First-principles data

crystal & symmetry & case & experiment & theory & remark & result \\
\hline
rhombohedral SnBaS2 & R-3m & same cell size and shape as PbSnS2 & - & DFT-PBE & - & bulk elastic modulus 75 GPa \\
tetragonal GeWO5 & I4mm & - & - & PET-OMat-S+D3(BJ) (machine-learned potential) & - & wavenumber of the lowest-lying optical phonon at the Brillouin zone centre (negative if imaginary) -180.0 cm^-1 \\
trigonal In2BAs3 & P3m1 & +0.5% [0001] uniaxial strain & - & DFT-PBEsol & - & unit-cell parameter a 3.989 Å; unit cell dimension c 10.09 Å; crystallographic density Dx 5.558 g/cm³; avg. NN distance rNN 2.358 Å; shortest In–neighbor distance in the first coordination shell 2.554 Å; longest In–neighbour distance in the first coordination sphere 2.628 Å \\
rhombohedral Pb7S4Se3 & R3m & - & - & RPBE & - & E_form -0.51 eV/atom \\
phase III KNO3 & - & - & volume = 15.53 Å³/atom (298 K, diffraction) & PET-OMAD-S+D3(BJ) (machine-learned potential) & - & volume 14.5 A^3/atom \\
tetragonal ordered GeSe0.5S0.5 & P4/mmm & - & - & DFT-PBE & - & bulk elastic modulus 61 GPa \\
hexagonal Sb3NTe3 & P-62m & - & - & DFT-PBE & - & volume 31.6 A^3/atom \\
tetragonal TiSiC2 & P-4m2 & - & - & r2SCAN+rVV10 & - & volume 11.7 A^3/atom \\
Heusler LiAg2In & Fm-3m & - & - & DFT-r2SCAN & - & N(E) within ~0.2 eV of EF 0.265 states/eV per atom; average vF 13.02 10⁵ m/s \\
rhombohedral Au2O3I & R-3m & - & - & DFT (LDA) & doubtful & N(E) within ~0.4 eV of EF 0.744 states/eV per atom \\
cristobalite SiO2 & P41212 & - & - & BKS (force field) & - & total energy with respect to the C2221 structure -11.10 meV per atom \\
cubic ZrSnO3 & Pm-3m & - & - & RPBE & - & volume 14.8 A^3/atom \\